Crystal & Space group & Method & Result & experiment \\
\hline
TiBiSe2 & No. 15 & HSE06 hybrid DFT & largest absolute integrated magnetization in any Ti atomic sphere 0.69 μ_B & - \\
LiAc2FeO6 & Fm-3m & HSE06 hybrid DFT & largest absolute integrated magnetization in any Fe atomic sphere 2.68 μ_B & - \\
VSrKCl6 & No. 163 & HSE06 hybrid DFT & largest absolute integrated magnetization in any V atomic sphere 1.76 μ_B & - \\
SnCrO2 & No. 166 & HSE06 hybrid DFT & largest absolute integrated magnetization in any Cr atomic sphere 2.52 μ_B & - \\
Cs2AgFeBr6 & Fm-3m & HSE06 hybrid DFT & largest absolute integrated magnetization in any Fe atomic sphere 4.03 μ_B & - \\
FeNa5F8 & No. 65 & HSE06 hybrid DFT & largest absolute integrated magnetization in any Fe atomic sphere 4.11 μ_B & - \\
V3AlO6 & No. 5 & HSE06 hybrid DFT & largest absolute integrated magnetization in any V atomic sphere 1.58 μ_B & - \\
FeCoF5 & No. 71 & HSE06 hybrid DFT & largest absolute integrated magnetization in any Fe atomic sphere 4.06 μ_B; largest absolute integrated magnetization in any Co atomic sphere 2.59 μ_B & - \\
Cr2KCs3Br9 & No. 164 & HSE06 hybrid DFT & largest absolute integrated magnetization in any Cr atomic sphere 3.27 μ_B & - \\
Tl2RbF8 & No. 12 & HSE06 hybrid DFT & largest absolute integrated magnetization in any F atomic sphere 0.48 μ_B & - \\
perovskite CrMn2SbO6 & - & HSE06 hybrid DFT & largest absolute integrated magnetization in any Mn atomic sphere 4.22 μ_B; largest absolute integrated magnetization in any Cr atomic sphere 2.46 μ_B & ordered moment = 4.8 μB (for Mn, 2 K, neutron powder diffraction), ordered moment = 2.7 μB (for Cr, 2 K, neutron powder diffraction) \\
Bi2MnF12 & P1 & HSE06 hybrid DFT & largest absolute integrated magnetization in any Mn atomic sphere 2.47 μ_B & - \\